A sheet of HfSSe (+1% biaxial strain in its plane) was studied in LDA, where its VBM depth below vacuum equals 6.09 eV.
Hf3TiN2 [Amm2] (+1.2% uniaxial deformation along [001]) was studied in GGA-PBEsol, where its atomic volume equals 14.4 Å³/atom.
Within GGA-PBEsol, CuH (copper(I) hydride) [P63mc] (+1% isotropic strain within the (10-10) plane) is found to have a frequency of the lowest Γ-point optical mode (negative values denote imaginary frequencies) of 89.65 cm⁻¹.
Within PBE+D4, wurtzite cadmium(II) sulfide is found to have an atomic volume of 25.2 Å³/atom. Experiment gives CdS (P63mc) a volume of 25.12 Å³/atom (diffraction).
Within GGA-PBE, TaNbCN [Cm] (P = 1.5 GPa) is found to have a N(E) within ~0.2 eV of E_F of 0.522 states/eV per atom and an average Fermi velocity of 3.363 10⁵ m/s.
Within PBE+U, CoNiO3 [R-3] is found to have a maximum site-projected spin moment of 1.730 Bohr magnetons.
willemite-II Si3N4 [I-43d] was studied in PBE+D3 (remark: doubtful: it includes the strain energy of another functional's geometry), where its formation enthalpy equals -1.00 eV atom⁻¹. Experiment gives Si3N4 (P63) a formation enthalpy of -828 kJ/mol, or -1.226 eV/atom (powder, 298.15 K, fluorine combustion calorimetry).
Within MACE-MPA-0+D3(BJ) (machine-learned potential), Ga4Se3S [P3m1] is found to have a frequency of the lowest Γ-point optical mode (negative values denote imaginary frequencies) of 21.90 cm⁻¹.
Within SevenNet-0+D3(BJ) (machine-learned potential), Pb2ZrTiO6 (lead zirconate titanate 50/50) [P4/mmm] (remark: without LO-TO splitting) is found to have a highest Γ-point phonon frequency of 736 cm⁻¹.
ZrWC2 [P4/mmm] was studied in r²SCAN, where its atomic volume equals 11.5 Å³/atom.
SrAg2ZrSn2 [R3m] (+0.8% isotropic strain within the (0001) plane) was studied in WC, where its N(E) within ~0.2 eV of E_F equals 0.195 states/eV per atom.
Sc3RuC4 [Immm] (-3% isotropic strain within the (001) plane) was studied in GGA-PBEsol, where its a-axis length equals 3.184 angstrom, its unit-cell parameter b equals 4.331 angstrom, its cell parameter along the c axis equals 12.49 angstrom, its density equals 5.476 g/cm3, its mean nearest-neighbour (NN) spacing equals 1.848 angstrom and its distance from carbon to the closest atom in its first coordination shell equals 1.412 angstrom. Experimentally, Sc3RuC4 (Immm) has a = 3.311, b = 4.489, c = 12.385 Å (293 K, diffraction, on the paper's own axes).
Within GGA-PBEsol, ErZnPb [F-43m] (-3% biaxial strain in the (001) plane) (remark: not the ground state) is found to have an atomic volume of 23.5 Å³/atom.
Within GGA-PBEsol, Mg3Sb2 (trimagnesium diantimonide) [P-3m1] (-2.25% isotropic strain within the (0001) plane) is found to have an atomic volume of 24.9 Å³/atom. In the lab, unstrained Mg3Sb2 (P-3m1) shows a volume of 26.18 Å³/atom (diffraction).
Within GGA-PBEsol, Th3B2C3 [P2/m] (uniaxial ε_[001] = +2%, ε_⊥ = 0) is found to have a N(E) within ~0.2 eV of E_F of 0.370 states/eV per atom, an energy difference ΔE with respect to the unstrained lattice of 6.796 meV atom⁻¹ and an axial stress under uniaxial loading (tensile positive) of 6.860 GPa.
InGaSeTe [R3m] (-1.5% isotropic strain within the (0001) plane) was studied in PBE+D3(BJ) (remark: without LO-TO splitting), where its highest Γ-point phonon frequency equals 256 cm⁻¹.
Within r²SCAN, Sc2InGaO6 [R3] is found to have an atomic volume of 11.5 Å³/atom.
LiAgGa2 [P2/m] was studied in LDA (remark: doubtful: it includes the strain energy of another functional's geometry), where its formation enthalpy equals -0.20 eV atom⁻¹.
Within MACE-MPA-0+D3(BJ) (machine-learned potential), In4TeSe2S [R3m] (-2.25% isotropic strain within the (0001) plane) is found to have an atomic volume of 29.4 Å³/atom.
Within PBEsol+D3(BJ), BaSrAu10 [P6/mmm] (+0.8% uniaxial deformation along [0001]) is found to have a N(E) within ~0.4 eV of E_F of 0.362 states/eV per atom.
Mg2PtPb [P63/mmc] was studied in GGA-PBEsol, where its a-axis length equals 4.726 angstrom, its cell parameter along the c axis equals 8.427 angstrom, its density equals 9.185 g/cm3, its mean nearest-neighbour (NN) spacing equals 2.727 angstrom, its distance from magnesium to the closest atom in its first coordination shell equals 2.726 angstrom and its largest Mg–ligand distance in the first coordination shell equals 3.108 angstrom.
Within SevenNet-l3i5 (machine-learned potential), HfCo6Ge6 [P6/mmm] (-1.6% uniaxial deformation along [1-100]) is found to have an atomic volume of 13.1 Å³/atom.
BaHg [Pm-3m] was studied in GGA-PBE, where its atomic volume equals 37.6 Å³/atom.
Within HSE06@PBE, an ultrathin sheet of LaOBiS2 (ε_biax = +0.8% in plane) is found to have an E_vac − E_CBM of 4.27 eV.